In3N (P3m1) was studied in DFT-r2SCAN, where its mean atomic volume equals 21.1 A^3/atom.
Within DFT-r2SCAN, AuGaZrO4 (Cm) is found to have a mean atomic volume of 12.8 A^3/atom.
BaSrHfFePN2H (Pmmn) was studied in DFT-r2SCAN, where its mean atomic volume equals 17.4 A^3/atom.
Within DFT-r2SCAN, orthorhombic MgSiO3 perovskite is found to have a mean atomic volume of 8.1 A^3/atom. When it is measured, the volume is 8.12 Å³/atom (diffraction).
Within DFT-r2SCAN, ScFe4Al8 (I4/mmm) is found to have a mean atomic volume of 14.1 A^3/atom.
Within r2SCAN+rVV10, Mg3Sb4S9 (C2/m) is found to have a mean atomic volume of 21.9 A^3/atom.
Within r2SCANh, BaCoRuH6 (Cc) is found to have a mean atomic volume of 11.1 A^3/atom.
Within r2SCAN+rVV10, CdGaAsO (R-3) is found to have a mean atomic volume of 21.3 A^3/atom.
Within r2SCAN+rVV10, PtF3 (P-1) is found to have a mean atomic volume of 13.6 A^3/atom.
Within r2SCAN+rVV10, Er2TiS5 (I4/mmm) is found to have a mean atomic volume of 18.9 A^3/atom.
ZnHfO3 (Pca21) was studied in DFT-r2SCAN, where its mean atomic volume equals 11.1 A^3/atom.
Within DFT-r2SCAN, Sr4Y2(Se2)(P2Se6)Se4 (P21) is found to have a mean atomic volume of 30.5 A^3/atom.
Within r2SCAN+rVV10, RuIrTeO6 (P21/c) is found to have a mean atomic volume of 11.3 A^3/atom.
Ba2OsC2 (C2/m) was studied in DFT-r2SCAN, where its mean atomic volume equals 23.5 A^3/atom.
Within DFT-r2SCAN, FeCo2B (Cmcm) is found to have a mean atomic volume of 9.5 A^3/atom.
Within r2SCAN+rVV10, InAlBi2 (P4/nmm) is found to have a mean atomic volume of 29.5 A^3/atom.
Within r2SCAN+rVV10, CuTaWO7 (C2/m) is found to have a mean atomic volume of 14.2 A^3/atom.
Within r2SCAN+rVV10, NiAuTe (P4/nmm) is found to have a mean atomic volume of 20.7 A^3/atom.
K2NiC25N(PF6)F4 (P1) was studied in r2SCAN+rVV10, where its mean atomic volume equals 12.8 A^3/atom.
Within DFT-HSE06, Ba3Mo2O5Cl2 (I4/mmm) is found to have a mean atomic volume of 17.8 A^3/atom.
Within r2SCAN+rVV10, CrGeV2O6 (R3) is found to have a mean atomic volume of 9.8 A^3/atom.
Ba2NiAlN3 (P21/c) was studied in r2SCAN+rVV10, where its mean atomic volume equals 18.1 A^3/atom.
Within r2SCAN+rVV10, Ag2Zn2S3 (F222) is found to have a mean atomic volume of 20.2 A^3/atom.
Wadsley–Roth Nb9VO25 was studied in r2SCAN+rVV10, where its mean atomic volume equals 13.5 A^3/atom.